DFT results

We ran DFT-HSE06 on Al2 Mg2 S1 Se4 in P-3m1 and found that its computed VBM–CBM gap is 2.32 eV.
We ran DFT-r2SCAN on As4 Li2 Si1 Zn3 in I-42m and found that its V/N is 18.8 Å^3/atom.
When YTh2 in I4/mmm is calculated with DFT-r2SCAN, the net magnetic moment μ is 0.00 μB/atom.
We ran DD-r2SCANH with spin-orbit coupling on O5 Sc2 Sr3 Te1 in P4/mmm and found that its Eg^dir − Eg (DD-r2SCANH) is 0.00 eV.
When Ba1 In1 La1 Te3 in C2/m is calculated with DFT-HSE06, the computed VBM–CBM gap is 1.29 eV.
We ran r2SCAN, of the electrons alone, at long wavelengths on BiAlB2S6 in P1 and found that its refractive index anisotropy (Δn) is 0.406 and its RI is 2.265.
When wurtzite MgTe in P63mc is calculated with r2SCAN+rVV10, the crystal density is 3.77 g/cc, the decomposition energy (negative if stable) is -493 meV per atom and the E_coh is 3.19 eV atom⁻¹. In experiments on MgTe (P63mc), the density is 3.81 g/cm³ (β, wurtzite). In experiments on MgTe (phase not stated), the cohesive energy is 571 kJ/mol, or 2.96 eV per atom (heats of formation).
We ran Boltzmann equation in r2SCAN on Li2CdGeO4 in Pmn21 and found that its r2SCAN BTE lattice thermal conductivity at room temperature, averaged over x, y and z is 7.05 W/(m K).
We ran RPBE on Ba1 Ge3 in P63/mmc (compare: mixture) and found that its GGA-RPBE atomic volume is 27.31 Å^3/atom and its ΔEf (RPBE) is -0.353 eV atom⁻¹.
When LiSr2SbO in P4/mmm is calculated with G0W0 with spin-orbit coupling, the computed VBM–CBM gap is 1.00 eV.
When BaPb2F6 in P-3m1 is calculated with DFT-r2SCAN, the static relative permittivity is 28.4.
When H1 La1 Si1 in Cmcm is calculated with r2SCAN+rVV10, from the Fermi surface, the ⟨ħω_p⟩ is 2.63 eV.
When Ga1 La1 Pb1 S4 in P21 is calculated with DFT-r2SCAN, the crystal density is 4.89 g/cc, the decomposition energy (negative if stable) is 31 meV per atom and the E_coh is 4.43 eV atom⁻¹.
We ran DFT-HSE06 on 2H-tungsten sulfide selenide and found that its computed VBM–CBM gap is 1.67 eV. In the lab, WSeS (P3m1) shows an optical gap of 1.9 eV (film, 1 layer, 0 K, photoluminescence).
When 211 MAX phase Ti2AlC (wavelength: 450, thickness: 10) is calculated with PBE, for the best-conducting or the mean polarisation, the energy of the first plasmon for the polarisation of highest conductivity or averaged over polarisations is 16.05 eV.
We ran vdW-DF-cx on Hg1 Ra1 S1 Te1 in Cmc21 and found that its E_form is -1.05 eV atom⁻¹.